Calculated properties

compound & symmetry & case & expt. & functional & remark & result \\
\hline
IrSn2 & Fm-3m & - & - & DFT-r2SCAN & - & density 11.04 g cm⁻³; E_compound − E_competing phases -45 meV atom⁻¹; atomization energy per atom 4.81 eV/atom; electronic DOS g(EF) 0.41 per eV per atom \\
Bi2CTi2 & R-3m & - & - & DFT-r2SCAN & - & ΔEf -0.54 eV/atom \\
β-B2HfO5 & - & - & - & DFT-r2SCAN & - & V/N 8.5 Å³/atom \\
C4MgOSi4 & P-3m1 & - & - & r2SCAN+rVV10 & - & V/N 10.2 Å³/atom \\
Fe2Ge2Mn3Si & Cm & - & - & DFT-r2SCAN & - & maximum local magnetic moment 3.49 μ_B; saturation magnetic polarisation Js 0.00 T; Fermi-level spin polarization magnitude 0.00 %; energy gain of the FM state over the most stable alternative spin configuration -28 meV per magnetic atom \\
Hf3Si3Ta2(0001) surface & P6_3/mcm & - & - & DFT-r2SCAN & - & E_surf 2.37 J m⁻² \\
CoPSe & Pbca & - & density 6.39 g/cm³ (pararammelsbergite type, 298 K, X-ray density) & DFT-r2SCAN & - & density 6.36 g cm⁻³; E_compound − E_competing phases -48 meV atom⁻¹; atomization energy per atom 4.02 eV/atom \\
La7O24Sc8Th & P1 & - & - & DFT-r2SCAN & - & V/N 13.7 Å³/atom \\
Ni6Sc2O9 & P-31m & - & - & r2SCAN+U & - & maximum local magnetic moment 1.66 μ_B; saturation magnetic polarisation Js 0.00 T; energy gain of the FM state over the most stable alternative spin configuration -54 meV per magnetic atom \\
Ga8P8H3Cl3 & C2/m & - & - & DFT-HSE06 & - & computed E_gap 2.34 eV \\
CaMg2N2 & P-3m1 & start: r²SCAN & band gap 3.2 eV (trigonal P-3m1, powder, 300 K, diffuse reflectance) & G₀W₀@r2SCAN & - & minimum direct G0W0 band gap (r2SCAN starting point) 3.81 eV; difference between the direct and fundamental band gaps (G0W0 from r2SCAN) 0.00 eV \\
Ba5O15W4 & R-3m & - & - & r2SCAN+rVV10 & - & V/N 14.3 Å³/atom \\
PdY2(107) surface & I4/mmm & - & - & DFT-r2SCAN & - & E_surf 0.99 J m⁻² \\
chalcopyrite As2MgSi & - & - & optical gap 1.83 eV (at an unstated temperature) & DD-RSH-CAM with spin-orbit coupling & - & computed E_gap 1.88 eV \\
GeLu & P-62m & dilute Ga impurity & - & DFT-r2SCAN & - & solution energy of Ga relative to its pure element 0.67 eV; E_sol(Ga) at the solubility limit 0.90 eV; Ga-induced volume change per dopant atom 2.5 Å³; ΔH_sol(saturation) − ΔH_sol(elemental reference) 0.23 eV \\
Ba5F2O11Sc2Sn2 & I4/mmm & - & - & DFT-r2SCAN & - & magnetic moment per atom 0.00 μ_B/atom \\
CsRb2SSe3V & Pnma & - & - & r2SCAN+rVV10 & - & V/N 33.2 Å³/atom \\
Ga2La2O7Sr & Ama2 & - & - & DFT-r2SCAN & - & computed E_gap 3.99 eV \\
BeS4Zn3 & I-42m & - & - & r2SCAN+rVV10 & - & bulk modulus 85 GPa \\
Al6As7InTe2Zn2 & Cmc2_1 & - & - & DFT-r2SCAN & - & V/N 24.6 Å³/atom \\
Hg3Mg8MoSbTe11 & P1 & - & - & r2SCAN+rVV10 & - & V/N 33.5 Å³/atom \\
alpha-quartz GeO2 & P3121 & - & density 4.28 g/cm³ (hexagonal quartz-like), cohesive energy 4.9094 eV per atom (hexagonal, 0 K) & r2SCAN+rVV10 & - & density 4.39 g cm⁻³; atomization energy per atom 5.05 eV/atom \\
GdHO & F-43m & - & - & PBEsol ΔSCF, scaled to measurement & - & estimated lowest 4f→5d absorption energy of Ce³⁺ 2.57 eV \\
AlO4Pt(010) surface & Cmmm & - & - & DFT-r2SCAN & - & E_surf 0.82 J m⁻² \\
Ca2RuN2 & I4/mmm & - & - & DFT-r2SCAN & - & ΔEf -0.71 eV/atom \\
Sc2GeO5 & Cmcm & - & - & DFT-r2SCAN & - & ΔEf -3.04 eV/atom \\
Ir3Pd2Ta & P-3m1 & - & - & DFT-r2SCAN & - & V/N 14.9 Å³/atom \\
AgAs2ClIr2 & I4/mmm & - & - & DFT-r2SCAN & - & shear modulus 26 GPa; tensile modulus 68 GPa \\
B6Dy5MoO18 & P-3 & - & - & DFT-r2SCAN & 4f moments left out & magnetic moment per atom 0.00 μ_B/atom \\
AlBe2CuS4 & Pmn2_1 & P_S center & - & the study of a defect (r2SCAN, against HSE06's band edges) & - & defect formation energy (DFE) with EF at the center of the band gap, under defect-favoring growth conditions 0.73 eV \\
K3LiMgAlSbAs2 & Ibam & - & - & r2SCAN+rVV10 & - & V/N 26.7 Å³/atom \\
As2LaPd5Rb2 & I4/mmm & - & - & DFT-r2SCAN & - & density 6.93 g cm⁻³; E_compound − E_competing phases 161 meV atom⁻¹; atomization energy per atom 3.69 eV/atom; electronic DOS g(EF) 0.46 per eV per atom \\